Compound & Space group & Case & measured & Method & Remark & Result \\
\hline
In$_6$As$_5$P & No. 8 & - & - & PBE & - & heat of formation -0.2 eV/atom \\
Mo$_2$S$_3$Se & No. 12 & ultrathin sheet, 1 layer & Mo2S3Se (alloy, P63/mmc): optical gap = 1.79 eV (1 layer, photoluminescence) & HSE06@PBE & - & calculated E$_g$ 2.2 eV \\
w-BN & P63mc & C substituting for N, 4.17% C & - & PBEsol & doubtful & total magnetization of the cell 0.310 μ_B; maximum site-projected spin moment 0.048 μ_B \\
MoPb2 & P6422 & - & - & MACE-MPA-0 (machine-learned potential) & - & bulk modulus 71 GPa \\